trigonal B3AlN4 in P3m1, (11-20) slab, 4.0-Å-thick slab by LDA -> CBM depth below vacuum 3.95 eV
In2GaAs2Sb in P3m1, (11-20) surface, 4.4 Å film by PBE -> calculated minimum direct band gap 1.518 eV
Na5LiCl4Br2 in C2 by PBEsol -> ρ_calc 2.612 g/cm^3, mean distance to the closest neighbouring atom 2.731 Å, a 6.924 Å, lattice parameter b 11.96 Å, unit-cell edge length c 6.919 Å, ∠(a, c) of the conventional cell 110.0 deg
hexagonal MoSeTe in P-6m2, neutral selenium on the molybdenum site (next to 6 Se), supercell size: 24 atoms, reference: pure elements by LDA (remark: doubtful: it includes the strain energy of another functional's geometry) -> formation energy E_f 4.10 eV
tetragonal strontium ruthenium arsenide SrRu2As2 in I4/mmm, (1 0 0) slab, 8.3-Å-thick slab by PBE (remark: doubtful: it includes the strain energy of another functional's geometry) -> surface formation energy 1.34 J/m2
zinc blende AgCl by PBE -> calculated bandgap 1.29 eV; vs experiment: AgCl (Fm-3m): band gap = 3.2 eV (indirect)
anhydrite II (CaSO4), (0 0 1) slab, 7.0-Å-thick slab by HSE06 -> CBM depth below vacuum 1.23 eV
HfTaSi2 in R-3m, neutral Hf vacancy, 28-atom cell, from the pure elements by PBEsol -> formation energy E_f 2.42 eV
monoclinic Si2GeN4 in P2_1/m, (0 1 0) slab, 4.4-Å-thick slab by LDA -> valence band maximum below the vacuum level 6.15 eV
L12 Cu3Pt by optB88-vdW (remark: doubtful) -> mean Fermi velocity ⟨vF⟩ 5.580 10⁵ m/s
monoclinic Co2GeSi in P2_1, (0 0 1) slab, 13.5-Å-thick slab by PBE (remark: doubtful: it includes the strain energy of another functional's geometry) -> surface formation energy 1.79 J/m2
monoclinic Sn5S2Se3 in C2/m, arsenic at the sulfur position, substitution level 1/6 by PBE -> a 7.325 Å, lattice parameter b 4.197 Å, unit-cell edge length c 17.46 Å, average bond length at the dopant site (6 nearest neighbors) 2.909 Å, change in average atomic volume -0.247 %
orthorhombic titanium molybdenum silicide Ti2MoSi6 in C222, (0 0 1) slab, 6.5-Å-thick slab by LDA (remark: doubtful: it includes the strain energy of another functional's geometry) -> surface formation energy 2.35 J/m2
hexagonal tin germanide SnGe in P6_3mc, (10-10) slab, 3.7 Å film with H-terminated surfaces by PBEsol -> CBM depth below vacuum 3.53 eV
monoclinic W3NbS3Se5 in Pm by PBE+D3(BJ) -> cell volume per atom 19.2 Å^3/atom
rhombohedral sodium indium selenide NaInSe2 in R-3m, neutral hydrogen interstitial, supercell size: 28 atoms, reference: pure elements by PET-OMat-S (machine-learned potential) -> formation energy E_f 0.85 eV
cuprostibite (Cu2Sb), (1 0 0) slab, 4.0-Å-thick slab by PBEsol -> density of states within about 0.2 eV of the Fermi energy 0.827 states/eV per atom
L12 LaSn3 in Pm-3m, As substituting for Sn, 1 in 24 by PBEsol -> a 4.723 Å, average bond length at the dopant site (12 nearest neighbors) 3.304 Å, change in average atomic volume -0.870 %
Al2NP in R3m, (11-20) surface, 5.2 Å film by PBE -> calculated minimum direct band gap 0.851 eV
elpasolite ScKCs2Cl6, (1 1 0) slab, 15.7-Å-thick slab by PBE -> mean distance to the closest neighbouring atom 2.781 Å, slab thickness between the outermost nuclei 14.80 Å, minimum nearest-neighbour distance 2.423 Å
rhombohedral Ge3Si3N8 in R3, neutral silicon self-interstitial, supercell size: 28 atoms, reference: pure elements by PBEsol (remark: doubtful) -> formation energy E_f 6.36 eV
skippenite (Bi2Se2Te) in R-3m, two-dimensional structure, 3-layer slab by r²SCAN+rVV10 -> calculated minimum direct band gap 0.890 eV; vs experiment: bulk Bi2Se2Te (alloy, R-3m): band gap = 0.25 eV (ARPES at 10-80 K)
monoclinic tantalum niobium oxide TaNbO5 in P2/m by PBEsol -> a 5.682 Å, lattice parameter b 3.558 Å, unit-cell edge length c 11.98 Å
rhombohedral IrSeTe in R3, neutral missing tellurium atom (site 1 of 2), supercell size: 24 atoms, reference: pure elements by vdW-DF-C09 (remark: doubtful: it includes the strain energy of another functional's geometry) -> formation energy E_f 2.53 eV